DFT results

Within SevenNet-0 (machine-learned potential), tetragonal GeSc₂Se₂Te₂ (No. 119) is found to have a volume of 27 Å³ per atom.
Within rigid-ion Morse (force field), orthorhombic ordered Sn₀.₅Ge₀.₅O₂ (No. 31) is found to have a volume of 11 Å³ per atom.
monoclinic Ti₂LaSbO₆ (No. 8) was studied in PBEsol, where its volume equals 12 Å³ per atom.
Measurements on unstrained PdTe2 (P-3m1) find a volume of 23.90 Å³/atom (113 K, diffraction). Within PBEsol, trigonal PdTe₂ (No. 164) ((0001) biaxial strain, ε = +1.6%) is found to have a volume of 24 Å³ per atom.
Within PBEsol, rocksalt SrTe is found to have a volume of 36 Å³ per atom.
As measured, Al11Mn4 (P-1) has a volume of 14.45 Å³/atom (diffraction). Within PET-OMat-S (machine-learned potential), low-temperature Al₁₁Mn₄ is found to have a volume of 14 Å³ per atom.
Within PBE, GaInAsSb (C2/m) (at 2 GPa) is found to have a volume of 23 Å³ per atom.
As measured, unstrained P4S5 (P21/m) has a volume of 23.20 Å³/atom (diffraction). Within r2SCAN+D3(BJ), monoclinic P₄S₅ (No. 11) (+0.75% axial strain in the [001] direction) is found to have a volume of 23 Å³ per atom.
Al2AsSb (R3m) (-0.75% biaxial strain in the (0001) plane) was studied in PBE+D3, where its volume equals 26 Å³ per atom.
monoclinic HfSi₂N₄ (No. 6) (-2% axial strain in the [010] direction) was studied in LDA, where its volume equals 12 Å³ per atom.
tetragonal Fe₂Zr₅Tm₄As₄ (No. 127) was studied in PBE, where its volume equals 20 Å³ per atom.
tetragonal ordered Ta₀.₅Nb₀.₅Al₃ (No. 123) ((001) biaxial strain, ε = +0.5%) was studied in MACE-MPA-0 (machine-learned potential), where its volume equals 15 Å³ per atom.
orthorhombic Bi₂Cu₂AgNi₃ (No. 25) (-0.8% axial strain in the [010] direction) was studied in SevenNet-0 (machine-learned potential) (remark: doubtful: it relaxed to a cell whose proportions differ from the given one's by over 8%), where its volume equals 17 Å³ per atom.
rhombohedral VNbTaC₂ (No. 160) was studied in PBE, where its volume equals 12 Å³ per atom.
Within PBEsol, TaNbMo4 (F-43m) is found to have a volume of 17 Å³ per atom.
Within MACE-MPA-0 (machine-learned potential), NaLaO2 (I41/amd) is found to have a volume of 17 Å³ per atom.
Within PBEsol, monoclinic ordered In₀.₅Al₀.₂₅Ga₀.₂₅N (No. 8) ((100) biaxial strain, ε = -1%) is found to have a volume of 13 Å³ per atom.
Experiment gives Ge (Fd-3m) a volume of 22.64 Å³/atom (298 K, diffraction). Within PBE, diamond-cubic Ge (Fd-3m) is found to have a volume of 24 Å³ per atom.
InAl3C3 (P-6m2) (-1.5% uniaxial strain along [1-100]) was studied in MACE-MPA-0 (machine-learned potential), where its volume equals 14 Å³ per atom.
Within GFN1-xTB (tight binding), monoclinic ordered Ga₀.₅Al₀.₅P (No. 8) (Cm atomic arrangement with 44% mixed pairs) is found to have a volume of 22 Å³ per atom.
orthorhombic VTaN₂ (No. 25) was studied in PET-OMat-S (machine-learned potential), where its volume equals 10 Å³ per atom.
When Be2KBO3F2 (R32) is measured, the volume is 11.78 Å³/atom (diffraction). Within PBE, KBBF (Be₂KBO₃F₂) is found to have a volume of 12 Å³ per atom.
tetragonal Cu₃Pt₂Co₃ (No. 99) was studied in EAM (force field), where its volume equals 12 Å³ per atom.
Within EAM (force field), TaMo (Pm-3m) (+1.5% biaxial strain in the (111) plane) is found to have a volume of 17 Å³ per atom.
When unstrained Ag2O (Pn-3m) is measured, the volume is 17.98 Å³/atom (diffraction). cubic Ag2O (Pn-3m) (+0.8% biaxial strain in the (110) plane) was studied in PBEsol, where its volume equals 17 Å³ per atom.
Within PBEsol, Ti2Nb3VN6 (P3m1) (+2% biaxial strain in the (0001) plane) is found to have a volume of 10 Å³ per atom.
Within PET-OMat-S (machine-learned potential), trigonal ordered GeSe₀.₅Te₀.₅ (No. 156) (-0.75% axial strain in the [112̄0] direction) is found to have a volume of 26 Å³ per atom.
monoclinic Br₂Cl₃F₃ (No. 8) ((001) biaxial strain, ε = +1.5%) was studied in PBE+D3(BJ), where its volume equals 24 Å³ per atom.
When Au6Cs4S5 (P31m) is measured, the volume is 32.04 Å³/atom (diffraction). trigonal Au₆Cs₄S₅ (No. 157) was studied in PET-OMat-S (machine-learned potential), where its volume equals 36 Å³ per atom.
Within SevenNet-0 (machine-learned potential), tetragonal Ag₂BaSe₂ (No. 139) is found to have a volume of 25 Å³ per atom.
Experiment gives unstrained SnPd3 (Pm-3m) a volume of 15.71 Å³/atom (diffraction). Within PBEsol, atokite (SnPd₃) (+1% axial strain in the [111] direction) is found to have a volume of 16 Å³ per atom.
Experiment gives ZnGeN2 (Pna21) a volume of 11.40 Å³/atom (diffraction). hexagonal ZnGeN₂ (No. 187) was studied in PBE+D3(BJ), where its volume equals 13 Å³ per atom.